Computed values

At the DFT (PBE) level, Ga2In2AlP5 in I-4m2 shows a B_0 of 70 GPa.
At the MACE-MPA-0 (machine-learned potential) level, SnTiHf2O8 in P2 shows a B_0 of 164 GPa.
According to PET-OMat-S (machine-learned potential), In3GaSbN3 in Pm has a B_0 of 73 GPa.
At the MACE-MPA-0 (machine-learned potential) level, Sc2O3 (scandia) in R-3c shows a B_0 of 163 GPa. Experimentally, Sc2O3 (Ia-3) has a bulk modulus of 154 GPa.
According to SevenNet-l3i5 (machine-learned potential), CuAu-ordered In0.5Ga0.5Sb has a B_0 of 32 GPa.
According to DFT (PBEsol), Ga6P5N in P31m has a B_0 of 95 GPa.
At the EAM (force field) level, AgAl5 in P2/m shows a B_0 of 91 GPa.
At the EAM (force field) level, Cu5Ni2 in C2/m shows a B_0 of 148 GPa.
At the PET-OMAD-S+D3(BJ) (machine-learned potential) level, MoSeTe in R3m shows a B_0 of 89 GPa.
According to DFT (PBE), GaAlPSb in R3m has a B_0 of 61 GPa.
At the optB88-vdW level, ordered InSb0.5As0.5 in P-4m2 shows a B_0 of 42 GPa.
According to PET-MAD-S 1.6+D3(BJ) (machine-learned potential), luzonite-type In0.25Ga0.75P has a B_0 of 78 GPa.
At the SevenNet-0 (machine-learned potential) level, ordered Cd0.2Zn0.8O in Cm shows a B_0 of 122 GPa.
According to MACE-MPA-0 (machine-learned potential), NiPdGe in Pmn21 has a B_0 of 119 GPa.
According to EAM (force field), B2 FeCo has a B_0 of 188 GPa. In the lab, it shows a bulk modulus of 188 GPa (300 K).
According to MEAM (force field), Ni2Co3 in C2/m has a B_0 of 201 GPa.
At the DFT-LDA level, NiFeS4 in P2/m shows a B_0 of 159 GPa.
According to PET-OMat-S (machine-learned potential), NiNa2Cl4 in Pbam has a B_0 of 28 GPa.
At the DFT (PBEsol) level, AlGaMnCr3 in P4mm shows a B_0 of 212 GPa.
According to DFT (PBEsol), Al2InGaSb4 in P-42m has a B_0 of 50 GPa.
According to PET-OMAD-S (machine-learned potential), Al4PSb2As in Pmm2 has a B_0 of 61 GPa.
At the Stillinger-Weber (force field) level, Cd2Zn3S4Te in R3m shows a B_0 of 88 GPa.
According to PET-OMat-S (machine-learned potential), Pt2HfSe5Te in Cm (remark: doubtful: it relaxed to a cell whose proportions differ from the given one's by over 8%) has a B_0 of 16 GPa.
At the PET-OMat-S (machine-learned potential) level, spinel cadmium chromium sulfide shows a B_0 of 77 GPa.
At the GFN1-xTB (tight binding) level, AlIn2Ga9N12 in P31m shows a B_0 of 95 GPa.
At the DFT (PBEsol) level, SnPb5S4Se2 in Cmmm shows a B_0 of 58 GPa.
According to DFT (r2SCAN), ordered Mg0.25Zn0.75O in Pm-3m has a B_0 of 186 GPa.
At the MACE-MPA-0 (machine-learned potential) level, InAlO3 in R3c shows a B_0 of 167 GPa.
At the DFT (PBE) level, ZnMgSiGeO6 in R3 shows a B_0 of 172 GPa.
At the DFT (PBEsol) level, SnCa4Sr2GeO2 in Cmmm shows a B_0 of 57 GPa.
At the PET-MAD-S 1.6 (machine-learned potential) level, PbCdSSe in P3m1 shows a B_0 of 60 GPa.
According to PBE+D3(BJ), GaIn2Se3 in P1 has a B_0 of 28 GPa.